r²SCAN gives Heusler Fe2MnSi a lattice parameter a of 5.568 Å. Experimentally, it has a = 5.67 Å (polycrystal, 295 K, X-ray diffraction).